Calculated properties

SevenNet-0+D3(BJ) (machine-learned potential) predicts that C22H14 (P-1) has a cell volume per atom of 8.8 Å³ per atom. Measurements on C22H14 (P-1) find a volume of 9.52 Å³/atom (293 K, diffraction).

HSE06 gives Cd4S2SeTe (I-42m) a cell volume per atom of 28.6 Å³ per atom.